compound  space group  theory  result  expt.
CdGa4Sb4S  R3m  Boltzmann equation in r2SCAN  off-diagonal fraction κOD/κL at 300 K (BTE, r2SCAN) 0.69 %; highest-to-lowest directional ratio of lattice thermal conductivity κl at 300 K obtained by solving the BTE with r2SCAN force constants 1.52; 300 K lattice thermal conductivity (LTC) in the lowest-κ direction from r2SCAN Boltzmann transport calculations 9.08 W/m·K; mean relative spectral width of the phonon modes at 300 K from Boltzmann transport theory at the r²SCAN level 0.79 %; r2SCAN BTE lattice thermal conductivity at 300 K, averaged over x, y and z 12.22 W/m·K  -
Cu2In2Se3S  C2  Boltzmann equation in r2SCAN  off-diagonal fraction κOD/κL at 300 K (BTE, r2SCAN) 1.67 %; highest-to-lowest directional ratio of lattice thermal conductivity κl at 300 K obtained by solving the BTE with r2SCAN force constants 1.12; 300 K lattice thermal conductivity (LTC) in the lowest-κ direction from r2SCAN Boltzmann transport calculations 6.01 W/m·K; mean relative spectral width of the phonon modes at 300 K from Boltzmann transport theory at the r²SCAN level 3.15 %; r2SCAN BTE lattice thermal conductivity at 300 K, averaged over x, y and z 6.35 W/m·K  -
Sr-åkermanite (distrontium magnesium disilicate)  -  Boltzmann equation in r2SCAN+rVV10  off-diagonal fraction κOD/κL at 300 K (BTE, r2SCAN) 15.00 %; highest-to-lowest directional ratio of lattice thermal conductivity κl at 300 K obtained by solving the BTE with r2SCAN force constants 1.37; 300 K lattice thermal conductivity (LTC) in the lowest-κ direction from r2SCAN Boltzmann transport calculations 2.55 W/m·K; mean relative spectral width of the phonon modes at 300 K from Boltzmann transport theory at the r²SCAN level 2.70 %; r2SCAN BTE lattice thermal conductivity at 300 K, averaged over x, y and z 3.18 W/m·K  -
ZnRh2O4  Fd-3m  Boltzmann equation in r2SCAN  off-diagonal fraction κOD/κL at 300 K (BTE, r2SCAN) 0.79 %; highest-to-lowest directional ratio of lattice thermal conductivity κl at 300 K obtained by solving the BTE with r2SCAN force constants 1.00; 300 K lattice thermal conductivity (LTC) in the lowest-κ direction from r2SCAN Boltzmann transport calculations 52.40 W/m·K; mean relative spectral width of the phonon modes at 300 K from Boltzmann transport theory at the r²SCAN level 0.34 %; average κL (r2SCAN, 300 K) 52.4 W/m·K  -
GaAlSb2  R3m, no. 160  Boltzmann equation in r2SCAN  off-diagonal fraction κOD/κL at 300 K (BTE, r2SCAN) 0.12 %; highest-to-lowest directional ratio of lattice thermal conductivity κl at 300 K obtained by solving the BTE with r2SCAN force constants 1.09; 300 K lattice thermal conductivity (LTC) in the lowest-κ direction from r2SCAN Boltzmann transport calculations 38.55 W/m·K; mean relative spectral width of the phonon modes at 300 K from Boltzmann transport theory at the r²SCAN level 0.38 %; r2SCAN BTE lattice thermal conductivity at 300 K, averaged over x, y and z 40.86 W/m·K; r²SCAN κl,avg at T = 300 K and grain size d = 20 nm 4.34 W/m·K  -
CaSc4Si3O13  P63  Boltzmann equation in r2SCAN  off-diagonal fraction κOD/κL at 300 K (BTE, r2SCAN) 23.58 %; highest-to-lowest directional ratio of lattice thermal conductivity κl at 300 K obtained by solving the BTE with r2SCAN force constants 1.61; 300 K lattice thermal conductivity (LTC) in the lowest-κ direction from r2SCAN Boltzmann transport calculations 3.11 W/m·K; mean relative spectral width of the phonon modes at 300 K from Boltzmann transport theory at the r²SCAN level 2.06 %; average κL (r2SCAN, 300 K) 3.74 W/m·K  -
wurtz-stannite Cu2MgSiSe4  -  Boltzmann equation in r2SCAN  off-diagonal fraction κOD/κL at 300 K (BTE, r2SCAN) 3.63 %; highest-to-lowest directional ratio of lattice thermal conductivity κl at 300 K obtained by solving the BTE with r2SCAN force constants 1.21; 300 K lattice thermal conductivity (LTC) in the lowest-κ direction from r2SCAN Boltzmann transport calculations 3.08 W/m·K; mean relative spectral width of the phonon modes at 300 K from Boltzmann transport theory at the r²SCAN level 2.35 %; r2SCAN BTE lattice thermal conductivity at 300 K, averaged over x, y and z 3.52 W/m·K  -
zircon-type scandium orthovanadate  I41/amd, no. 141  Boltzmann equation in r2SCAN  off-diagonal fraction κOD/κL at 300 K (BTE, r2SCAN) 19.33 %; highest-to-lowest directional ratio of lattice thermal conductivity κl at 300 K obtained by solving the BTE with r2SCAN force constants 1.06; 300 K lattice thermal conductivity (LTC) in the lowest-κ direction from r2SCAN Boltzmann transport calculations 3.77 W/m·K; mean relative spectral width of the phonon modes at 300 K from Boltzmann transport theory at the r²SCAN level 3.92 %; r2SCAN BTE lattice thermal conductivity at 300 K, averaged over x, y and z 3.91 W/m·K; r²SCAN κl,avg at T = 300 K and grain size d = 20 nm 3.03 W/m·K  -
MgZnS2  P-4m2, no. 115  Boltzmann equation in r2SCAN  off-diagonal fraction κOD/κL at 300 K (BTE, r2SCAN) 0.51 %; highest-to-lowest directional ratio of lattice thermal conductivity κl at 300 K obtained by solving the BTE with r2SCAN force constants 1.26; 300 K lattice thermal conductivity (LTC) in the lowest-κ direction from r2SCAN Boltzmann transport calculations 15.10 W/m·K; mean relative spectral width of the phonon modes at 300 K from Boltzmann transport theory at the r²SCAN level 0.96 %; average κL (r2SCAN, 300 K) 17.7 W/m·K  -
HgBeS2  I-42d, no. 122  Boltzmann equation in r2SCAN  off-diagonal fraction κOD/κL at 300 K (BTE, r2SCAN) 9.57 %; highest-to-lowest directional ratio of lattice thermal conductivity κl at 300 K obtained by solving the BTE with r2SCAN force constants 1.19; 300 K lattice thermal conductivity (LTC) in the lowest-κ direction from r2SCAN Boltzmann transport calculations 1.80 W/m·K; mean relative spectral width of the phonon modes at 300 K from Boltzmann transport theory at the r²SCAN level 3.03 %; average κL (r2SCAN, 300 K) 2 W/m·K  -
InAl4As5  Imm2, no. 44  Boltzmann equation in r2SCAN+rVV10  off-diagonal fraction κOD/κL at 300 K (BTE, r2SCAN) 0.66 %; highest-to-lowest directional ratio of lattice thermal conductivity κl at 300 K obtained by solving the BTE with r2SCAN force constants 1.76; 300 K lattice thermal conductivity (LTC) in the lowest-κ direction from r2SCAN Boltzmann transport calculations 18.81 W/m·K; mean relative spectral width of the phonon modes at 300 K from Boltzmann transport theory at the r²SCAN level 0.35 %; direction-averaged lattice thermal conductivity κL at 300 K from dispersion-corrected r2SCAN 25.5 W/m·K  -
AgScO2  P63/mmc, no. 194  Boltzmann equation in r2SCAN  off-diagonal fraction κOD/κL at 300 K (BTE, r2SCAN) 0.78 %; highest-to-lowest directional ratio of lattice thermal conductivity κl at 300 K obtained by solving the BTE with r2SCAN force constants 1.62; 300 K lattice thermal conductivity (LTC) in the lowest-κ direction from r2SCAN Boltzmann transport calculations 20.76 W/m·K; mean relative spectral width of the phonon modes at 300 K from Boltzmann transport theory at the r²SCAN level 2.88 %; average κL (r2SCAN, 300 K) 25.0 W/m·K  -
Al5P3Se3  Pmm2, no. 25  Boltzmann equation in r2SCAN  off-diagonal fraction κOD/κL at 300 K (BTE, r2SCAN) 0.68 %; highest-to-lowest directional ratio of lattice thermal conductivity κl at 300 K obtained by solving the BTE with r2SCAN force constants 2.45; 300 K lattice thermal conductivity (LTC) in the lowest-κ direction from r2SCAN Boltzmann transport calculations 10.03 W/m·K; mean relative spectral width of the phonon modes at 300 K from Boltzmann transport theory at the r²SCAN level 0.49 %; r2SCAN BTE lattice thermal conductivity at 300 K, averaged over x, y and z 15.69 W/m·K; r²SCAN κl,avg at T = 300 K and grain size d = 20 nm 4.3 W/m·K  -
CsUNbO6  P21/c, no. 14  Boltzmann equation in r2SCAN  off-diagonal fraction κOD/κL at 300 K (BTE, r2SCAN) 34.00 %; highest-to-lowest directional ratio of lattice thermal conductivity κl at 300 K obtained by solving the BTE with r2SCAN force constants 2.80; 300 K lattice thermal conductivity (LTC) in the lowest-κ direction from r2SCAN Boltzmann transport calculations 0.37 W/m·K; mean relative spectral width of the phonon modes at 300 K from Boltzmann transport theory at the r²SCAN level 3.90 %; average κL (r2SCAN, 300 K) 0.78 W/m·K  -
LiZnSb (lithium zinc antimonide)  P63mc, no. 186  Boltzmann equation in r2SCAN+rVV10  off-diagonal fraction κOD/κL at 300 K (BTE, r2SCAN) 7.58 %; highest-to-lowest directional ratio of lattice thermal conductivity κl at 300 K obtained by solving the BTE with r2SCAN force constants 1.22; 300 K lattice thermal conductivity (LTC) in the lowest-κ direction from r2SCAN Boltzmann transport calculations 2.20 W/m·K; mean relative spectral width of the phonon modes at 300 K from Boltzmann transport theory at the r²SCAN level 5.44 %; r2SCAN BTE lattice thermal conductivity at 300 K, averaged over x, y and z 2.36 W/m·K; average lattice thermal conductivity at 300 K for a grain size of 20 nm (r2SCAN+rVV10) 1.36 W/m·K  -
half-Heusler TiPtSn  -  Boltzmann equation in r2SCAN  off-diagonal fraction κOD/κL at 300 K (BTE, r2SCAN) 0.44 %; highest-to-lowest directional ratio of lattice thermal conductivity κl at 300 K obtained by solving the BTE with r2SCAN force constants 1.00; 300 K lattice thermal conductivity (LTC) in the lowest-κ direction from r2SCAN Boltzmann transport calculations 18.56 W/m·K; mean relative spectral width of the phonon modes at 300 K from Boltzmann transport theory at the r²SCAN level 0.55 %; r2SCAN BTE lattice thermal conductivity at 300 K, averaged over x, y and z 18.56 W/m·K; r²SCAN κl,avg at T = 300 K and grain size d = 20 nm 3.88 W/m·K  -
MgIn2SnAs4  I-42m, no. 121  Boltzmann equation in r2SCAN+rVV10  off-diagonal fraction κOD/κL at 300 K (BTE, r2SCAN) 0.67 %; highest-to-lowest directional ratio of lattice thermal conductivity κl at 300 K obtained by solving the BTE with r2SCAN force constants 1.01; 300 K lattice thermal conductivity (LTC) in the lowest-κ direction from r2SCAN Boltzmann transport calculations 12.55 W/m·K; mean relative spectral width of the phonon modes at 300 K from Boltzmann transport theory at the r²SCAN level 0.87 %; r2SCAN BTE lattice thermal conductivity at 300 K, averaged over x, y and z 12.64 W/m·K; average lattice thermal conductivity at 300 K for a grain size of 20 nm (r2SCAN+rVV10) 2.2 W/m·K  -
LiMgInO3  Imm2, no. 44  Boltzmann equation in r2SCAN  off-diagonal fraction κOD/κL at 300 K (BTE, r2SCAN) 5.60 %; highest-to-lowest directional ratio of lattice thermal conductivity κl at 300 K obtained by solving the BTE with r2SCAN force constants 1.68; 300 K lattice thermal conductivity (LTC) in the lowest-κ direction from r2SCAN Boltzmann transport calculations 5.56 W/m·K; mean relative spectral width of the phonon modes at 300 K from Boltzmann transport theory at the r²SCAN level 4.03 %; average κL (r2SCAN, 300 K) 7.8 W/m·K  -
wurtzite zinc(II) oxide  P63mc, no. 186  Boltzmann equation in r2SCAN  off-diagonal fraction κOD/κL at 300 K (BTE, r2SCAN) 0.20 %; highest-to-lowest directional ratio of lattice thermal conductivity κl at 300 K obtained by solving the BTE with r2SCAN force constants 1.14; 300 K lattice thermal conductivity (LTC) in the lowest-κ direction from r2SCAN Boltzmann transport calculations 46.45 W/m·K; mean relative spectral width of the phonon modes at 300 K from Boltzmann transport theory at the r²SCAN level 0.77 %; average κL (r2SCAN, 300 K) 48.6 W/m·K  thermal conductivity 0.6 W/(cm K)
rhombohedral antimony tritelluride  R-3m, no. 166  Boltzmann equation in r2SCAN+D4  off-diagonal fraction κOD/κL at 300 K (BTE, r2SCAN) 11.00 %; r2SCAN BTE lattice thermal conductivity at 300 K, averaged over x, y and z 1.49 W/m·K; mean relative spectral width of the phonon modes at 300 K from Boltzmann transport theory at the r²SCAN level 3.60 %; 300 K lattice thermal conductivity (LTC) in the lowest-κ direction from r2SCAN Boltzmann transport calculations 0.61 W/m·K; highest-to-lowest directional ratio of lattice thermal conductivity κl at 300 K obtained by solving the BTE with r2SCAN force constants 3.18  thermal conductivity 0.024 W/(cm K) (298 K, lattice part)
Pd2InO4  I41/a, no. 88  Boltzmann equation in r2SCAN  off-diagonal fraction κOD/κL at 300 K (BTE, r2SCAN) 4.17 %; mean relative spectral width of the phonon modes at 300 K from Boltzmann transport theory at the r²SCAN level 1.18 %  -
α-cristobalite germanium oxide  -  Boltzmann equation in r2SCAN  off-diagonal fraction κOD/κL at 300 K (BTE, r2SCAN) 5.83 %; highest-to-lowest directional ratio of lattice thermal conductivity κl at 300 K obtained by solving the BTE with r2SCAN force constants 1.66; 300 K lattice thermal conductivity (LTC) in the lowest-κ direction from r2SCAN Boltzmann transport calculations 5.32 W/m·K; mean relative spectral width of the phonon modes at 300 K from Boltzmann transport theory at the r²SCAN level 1.99 %; r2SCAN BTE lattice thermal conductivity at 300 K, averaged over x, y and z 6.48 W/m·K; r²SCAN κl,avg at T = 300 K and grain size d = 20 nm 3.35 W/m·K  GeO2 (P42/mnm): thermal conductivity 52.9 W/(m K) (film, 1100 nm, along c, 300 K, time-domain thermoreflectance)
ScGa(BO3)2  R-3, no. 148  Boltzmann equation in r2SCAN  off-diagonal fraction κOD/κL at 300 K (BTE, r2SCAN) 2.40 %; highest-to-lowest directional ratio of lattice thermal conductivity κl at 300 K obtained by solving the BTE with r2SCAN force constants 1.19; 300 K lattice thermal conductivity (LTC) in the lowest-κ direction from r2SCAN Boltzmann transport calculations 12.77 W/m·K; mean relative spectral width of the phonon modes at 300 K from Boltzmann transport theory at the r²SCAN level 1.14 %; average κL (r2SCAN, 300 K) 14.4 W/m·K  -
BaIn4Se7  Pmn21, no. 31  Boltzmann equation in r2SCAN+rVV10  off-diagonal fraction κOD/κL at 300 K (BTE, r2SCAN) 32.18 %; highest-to-lowest directional ratio of lattice thermal conductivity κl at 300 K obtained by solving the BTE with r2SCAN force constants 1.38; 300 K lattice thermal conductivity (LTC) in the lowest-κ direction from r2SCAN Boltzmann transport calculations 0.34 W/m·K; mean relative spectral width of the phonon modes at 300 K from Boltzmann transport theory at the r²SCAN level 3.67 %; r2SCAN BTE lattice thermal conductivity at 300 K, averaged over x, y and z 0.42 W/m·K  -